Simulation summary

ScGaAlN3 (P3m1) | PET-MAD-S 1.6 (machine-learned potential) (remark: without LO-TO splitting) | highest phonon wavenumber at q = 0 (without LO–TO splitting) 741 cm^-1
NaNbSeS (P6̄m2, hexagonal) | DFT-LDA | calculated smallest direct gap 0.919 eV
Mg₂HfGeO₆ (R3, rhombohedral), (0001) plane strained biaxially by +0.75% | GGA-PBE | volume 11.0 Å3/atom
NiFe (P6̄m2, hexagonal), strained +1.5% in shear between [11̄00] and [0001] | GGA-PBEsol | net magnetization 1.54 μB per atom; vs experiment: unstrained Fe0.5Ni0.5 (alloy, Fm-3m): saturation moment per atom 1.56 μB (single crystal, 300 K, disordered, volume magnetization)
ordered ZnSe₀.₅Te₀.₅ (R3m, rhombohedral) | optB88-vdW | lowest optical phonon frequency at Γ (imaginary shown as negative) 42.56 cm^-1
CdTiO₂S (P4/mmm, tetragonal) | MACE-MPA-0 (machine-learned potential) | Hill shear modulus 56.74 GPa | Hill Young's modulus E_H 146.5 GPa | elastic constant C11 351.4 GPa | elastic constant C12 98.78 GPa | elastic constant C13 29.60 GPa | elastic constant C33 148.7 GPa
Ta₂W₃CrC₆ (Cm, monoclinic) | GGA-PBEsol | volumetric mass density 13.91 g/cm3 | mean NN distance 2.161 Å | unit cell dimension a 5.831 Å | unit-cell edge length b 5.622 Å | unit-cell edge length c 7.696 Å | β (conventional cell) 100.9 °
zinc-blende ZnS, +2% uniaxial deformation along [111] | MACE-MPA-0 (machine-learned potential) | volume 20.4 Å3/atom; vs experiment: unstrained ZnS (F-43m): volume 19.84 Å³/atom (diffraction)
Ti₃Mo₅CN₇ (Cm, monoclinic), (010) plane strained biaxially by +1.2% | PET-OMAD-S (machine-learned potential) | E_strain 5.890 meV atom⁻¹ | mean in-plane stress σ_∥ (positive = tensile) 7.826 GPa
YTaO₄ (P4̄m2, tetragonal) | HSE06@PBE | calculated smallest direct gap 4.783 eV; vs experiment: YTaO4 (C2/c): optical gap 5.0 eV (single crystal, absorption edge from Tauc plots of polarized transmittance)
BaSrTi₂O₆ (Fm3̄m, cubic) | r²SCAN | unit cell dimension a 7.915 Å | volumetric mass density 5.582 g/cm3 | mean NN distance 2.143 Å | shortest bond length from Sr to its first coordination sphere 2.798 Å | longest Sr bond length in the first coordination shell 2.798 Å
rock-salt PbTe (Fm-3m), -1% biaxial strain in the (001) plane | PBE0 | calculated band gap 1.66 eV; vs experiment: unstrained PbTe (Fm-3m): band gap 0.3 eV (approximate)
NbRh₆Ge₆ (P6/mmm, hexagonal) | RPBE | calculated band gap 0.00 eV
TiSiC2 (P3m1) | GGA-PBE | average electron effective mass 0.94 m0
Nb2Se5 (I4/mmm), at 6 GPa | GGA-PBEsol | electronic DOS in a window of about ±0.2 eV centered on the Fermi energy 0.706 states/eV per atom
ordered Ta₀.₂₅Nb₀.₇₅Se₂ (P2/m, monoclinic), -0.75% uniaxial deformation along [100] | r²SCAN | volume 22.4 Å3/atom
Nb₂Mo₂O₁₁ (R3̄m, rhombohedral) | PBE+D3(BJ) | elastic constant C33 34.32 GPa | elastic constant C44 20.97 GPa | Voigt-Reuss-Hill Poisson ratio ν_VRH 0.259
MoReS₃Se (Pm, monoclinic), (001) plane strained biaxially by +3% | PBE+D3(BJ) | longest S bond length in the first coordination shell 2.465 Å | strain along the (001) plane normal -1.677 %
h-BN (P6₃/mmc, hexagonal), 1 GPa | HSE06@PBE | calculated smallest direct gap 4.692 eV; vs experiment: BN (hexagonal (layered), P63/mmc): smallest direct gap 6.42 eV (film, 300 K, photocurrent excitation spectroscopy)
Ga₃Al₃As₅Sb (P3m1, trigonal), +2% equibiaxial strain in (0001), other strain components zero | HSE | calculated smallest direct gap 0.522 eV
3C-SiC | optB88-vdW | hole eff. mass (directional harmonic avg.) 0.508 m0; vs experiment: hole mass 0.45 m_e (3C)
WMoSe₂Te₂ (P6̄m2, hexagonal) | DFT-LDA | hole eff. mass (directional harmonic avg.) 0.625 m0
MgCdPI (P3m1), -1% biaxial strain in the (0001) plane | PBE+D3(BJ) | unit cell dimension a 4.302 Å | unit-cell edge length c 7.502 Å | volumetric mass density 4.068 g/cm3 | mean NN distance 2.550 Å | shortest bond length from P to its first coordination sphere 2.405 Å | longest P bond length in the first coordination shell 2.486 Å
NbMo₃S₈ (Pmm2, orthorhombic) | MS2 | electronic DOS in a window of about ±0.4 eV centered on the Fermi energy 0.226 states/eV per atom